Computed values

formula  symmetry  case  method  remark  theoretical bandgap energy [eV]  expt.
monoclinic La$_2$NiAgZn  P2$_1$/m  -  WC  -  0.00  -
CsCuF3  P4/mbm  (100) surface, 9.7 Å film  r²SCAN  doubtful  0.81  -
monoclinic Hf$_2$Nb$_3$C$_2$N$_3$  C2/m  (100) surface plane, d$_{slab}$ = 4.6 Å  MVS  -  0.00  -
rhombohedral ordered Ga$_{0.5}$Al$_{0.5}$Bi  R3m  (11$\bar{2}$0) surface plane, d$_{slab}$ = 9.0 Å  HSE06  -  0.89  -
Y2GaSnGe  Cm  -  LDA  -  0.00  -
orthorhombic AgCu$_5$  Cmmm  (010) surface plane, d$_{slab}$ = 21.9 Å  BEEF-vdW  -  0.00  -
tetragonal TlHBr$_2$  I4/mcm  (100) surface plane, d$_{slab}$ = 14.7 Å  HISS  -  3.92  -
cubic La$_3$YN$_4$  Pm$\bar{3}$m  -  MS-B86bl  -  0.00  -
rhombohedral Hf$_2$Ti$_2$C$_3$N  R$\bar{3}$m  (11$\bar{2}$0) surface plane, d$_{slab}$ = 4.7 Å  HSE06  -  0.00  -
B-Ta$_2$O$_5$  -  (001) surface plane, d$_{slab}$ = 5.4 Å  HSE06  -  4.22  bulk Ta2O5 (phase not stated): band gap = 3.9 eV
monoclinic Ga$_6$Te$_4$SeS  Cm  free-standing 2D crystal, 1 ML  HSE06+D3(BJ)  -  2.34  -
Mg$_2$AuAg  -  slab cut parallel to the (110) plane, thickness ≈ 9 Å, Pd substituted for the outermost Ag  HSE06  -  0.00  -
PbO2  C2/m  (110) surface, 8.8 Å film  HSE06  -  1.41  bulk PbO2 (β, P42/mnm): optical gap = 1.7 eV
monoclinic Nb$_4$VC$_5$  C2/m  (110) surface plane, d$_{slab}$ = 11.8 Å  r²SCAN  -  0.00  -
tetragonal ordered Ba$_{0.8}$Sr$_{0.2}$Au  P4/mmm  -  HSE06  -  0.00  -
tetragonal ordered HfTaTe$_{0.75}$Se$_{0.25}$  I4mm  -  rVV10  -  0.00  -
orthorhombic Nb$_2$B$_3$  Cmcm  (001) surface plane, d$_{slab}$ = 7.8 Å  vdW-DF-C09  -  0.00  -
monoclinic TiV$_2$Se$_6$  C2/m  free-standing 2D crystal, 1 ML  HISS  -  0.00  -
Mo2C  Pbcn  (110) surface, 7.4 Å film  HSE06  -  0.00  bulk Mo2C (Pbcn): band gap = 0 eV (a metal, no gap)
orthorhombic K$_2$TlPO$_4$  Imm2  (100) surface plane, d$_{slab}$ = 5.7 Å  HISS  -  4.11  -
monoclinic ordered In$_{0.75}$Ga$_{0.25}$P$_{0.25}$As$_{0.75}$  Cm  (010) surface plane, d$_{slab}$ = 8.4 Å  HSEsol  -  1.65  -
orthorhombic BaMg$_2$Au  Cmcm  (001) surface plane, d$_{slab}$ = 16.8 Å  HSE06  -  0.00  -
Sc2HfGa  -  (110) film, about 9 Å thick (on the ordered crystal's own axes), with Pb for the outermost Ga  HSE06  -  0.00  -
BaRuIrAs$_2$  -  slab cut parallel to the (100) plane, thickness ≈ 8 Å, Cu substituted for the outermost Ru  HSEsol  -  0.00  -
monoclinic Pd$_8$As$_2$P  C2/m  (100) surface plane, d$_{slab}$ = 20.2 Å  HSE06  -  0.00  -
tetragonal Mg$_3$TiNi$_4$  P4/mmm  -  BEEF-vdW  -  0.00  -
Cl2 S2 U1  R-3m  -  HSE06+D3(BJ)  -  2.59  -
orthorhombic Mg$_2$CuNiGe$_2$  Ibam  (010) surface plane, d$_{slab}$ = 6.2 Å  r²SCAN  -  0.00  -
orthorhombic CaYIr$_2$Ga  Imm2  -  HSEsol  -  0.00  -
tetragonal YCo$_2$Ga$_2$  I4/mmm  (100) surface plane, d$_{slab}$ = 6.0 Å  HSEsol  -  0.00  -
tetragonal YScAs  P4/nmm  (100) surface plane, d$_{slab}$ = 8.1 Å  HSE06  -  0.00  -
GaAlNAs  Pmn21  (100) surface, 6.9 Å film  r²SCAN  -  1.71  -